Computed values

In experiments on V (Im-3m) at ambient pressure, the band gap is 0 eV (a metal, no gap). According to WC, bcc V (at 1.5 GPa) has a computed band gap of 0.0 eV.
According to PET-MAD-S 1.6 (machine-learned potential), Ta3WC4 (space group C2/c) (+0.8% uniaxial strain along [100]) has an atomic volume of 11 Å³/atom.
At the PBE level, Cd4S3Se (space group P3m1) (at 4 GPa) (remark: doubtful) shows an average ε∞ of 6.355.
According to PBEsol, the niobium molybdenum nitride NbMo7N8 (space group P3m1) (remark: doubtful: it includes the strain energy of another functional's geometry) has a formation energy of -0.7 eV atom⁻¹.
At the SevenNet-0 (machine-learned potential) level, Li2SbNbO6 (space group Amm2) (remark: without LO-TO splitting) shows a highest optical phonon frequency at Γ of 858 cm⁻¹.
At the SCAN level, the molybdenum tungsten sulfide MoWS4 (space group P-3m1) (remark: doubtful: it includes the strain energy of another functional's geometry) shows a formation energy of -0.9 eV atom⁻¹.
In experiments on RbF (Fm-3m), the band gap is 10.3 eV. According to LDA, RbF (space group F-43m) has a computed smallest valence-to-conduction band gap at the same k-point of 4.740 eV.
According to PET-MAD-S 1.6+D3(BJ) (machine-learned potential), Sn4Se3S5 (space group Cm) (+2.25% biaxial strain in the (001) plane, other dimensions held) has a total energy per atom referenced to zero strain of 11.77 meV/atom and a mean in-plane stress σ∥ (positive = tensile) of 3.313 GPa.
At the r2SCAN level, Mo2Zr2C3Si (space group P63mc) (-3% uniaxial strain along [0001]) shows an atomic volume of 13 Å³/atom.
At the EAM (force field) level, the Co-Mo compound CoMo (space group Pm-3m) (remark: doubtful: the cell is unstable against strain in DFT) shows a longitudinal wave velocity of the polycrystalline aggregate of 5.544 km s⁻¹, a polycrystalline transverse sound velocity of 2.862 km s⁻¹ and a Debye temperature ΘD from the average sound velocity of 398.7 K.
According to PBEsol, the barium strontium zirconium oxide BaSrZr2O6 (space group P4/mmm) (-2% biaxial strain in the (001) plane) has a strain along the (001) plane normal of 1.020 %.
Measurements on MoNiBa2O6 (Fm-3m) find a = 8.041 Å (295 K, neutron powder diffraction). According to PBEsol, double perovskite MoNiBa2O6 (space group Fm-3m) has a ρ of 6.831 g/cm^3, a mean nearest-neighbour distance of 2.121 angstrom, an a of 7.994 angstrom and an average distance from the Ba site to its 12 nearest neighbors of 2.827 angstrom.